- SnSb, slab model of the (100) surface, ~9 Å thick, outermost Sn replaced by Ge: PBE work function 4.4 eV
- ordered GeS1.5Se0.5, point defect P_S (site 1 of 3) in a sheet, 5.56% P-doped: PBEsol (remark: doubtful) work function 5.8 eV
- AgAu in P4/mmm, (101) surface, 7.0 Å film: PBEsol work function 4.9 eV
- RuNi in R-3m, (10-10) face, film 3.8 angstroms in thickness: PBE work function 4.7 eV
- TaWS4 in Pmma, 2D sheet, thickness of 4 layers: PBE+D3(BJ) work function 5.9 eV
- L12 TiCo3 in Pm-3m, (111) face, film 4.1 angstroms in thickness: r2SCAN (remark: doubtful) work function 4.6 eV
- hcp Al in P63/mmc, (10-10) surface, 14.8 Å film: r2SCAN work function 4.3 eV [measured: Al (phase not stated): work function 4.25 eV (average of many determinations)]
- PtGa, slab model of the (110) surface, ~10 Å thick, outermost Ga replaced by Al: PBE work function 4.6 eV
- B2 FeRh in Pm-3m, (110) surface, 10.5 Å film: LDA work function 5.2 eV
- C in R-3m, sheet, 3 layers: LDA work function 4.7 eV [measured: C (P63/mmc): work function 4.8 eV (film, 7 layers, Kelvin probe force microscopy in ultra-high vacuum)]
- rock-salt LaAs, (001) face, film 15.3 angstroms in thickness: revPBE work function 3.5 eV
- CoNiBr4 in C2/m, 2D sheet, 1-layer slab: PBE work function 5.6 eV
- Nb2CS2, P substituting for S in a sheet, 25% P: LDA (remark: doubtful) work function 6.0 eV
- Ag, slab model of the (0001) surface, ~7 Å thick, outermost Ag replaced by Au: PBE+D4 work function 4.9 eV
- NbNiSi in P42/mmc, (101) face, film 9.9 angstroms in thickness: AM05 work function 3.1 eV
- B2NAs in C2/m, (010) face, film 4.0 angstroms in thickness: PBEsol work function 4.8 eV
- hcp Cu in P63/mmc, (0001) face, film 8.2 angstroms in thickness: PBE work function 4.7 eV [measured: Cu (Fm-3m): work function 4.46 eV (polycrystal, contact potential)]
- Ta2Nb2Mo2C3 in C2/m, (001) face, film 14.0 angstroms in thickness: PBE work function 4.6 eV
- ordered W0.2Mo0.8C in Amm2, (010) face, film 7.2 angstroms in thickness: r2SCAN work function 4.3 eV
- B19 TiPt, (001) face, film 4.8 angstroms in thickness: r2SCAN work function 4.3 eV
- rock-salt SiC, (001) face, film 16.2 angstroms in thickness: r2SCAN work function 4.6 eV [measured: SiC (6H, P63mc): work function 4.7 eV (300 K, n-type)]
- Hf2TiCN2 in I4/mmm, (001) surface, 20.6 Å film: r2SCAN+SOC work function 2.3 eV
- Sc2Ni2Sn in P4/mbm, (100) surface, 3.5 Å film: PBEsol work function 3.3 eV
- Mo, slab model of the (111) surface, ~10 Å thick, outermost Mo replaced by Nb: PBE work function 3.6 eV